Computed values

B2 CoFe by DFT-PBE -> E_form -0.06 eV per atom
InAl2GaP3Sb (P1) by DFT-r2SCAN -> E_form -0.46 eV per atom
B2 ScAg (Pm-3m) by PET-OMat-S (machine-learned potential) -> E_form -0.28 eV per atom [measured: formation enthalpy -52.5 kJ/mol, or -0.272 eV/atom]
PbGeSi2O8 (C2/m) by DFT (LDA) (remark: doubtful: it includes the strain energy of another functional's geometry) -> E_form -2.20 eV per atom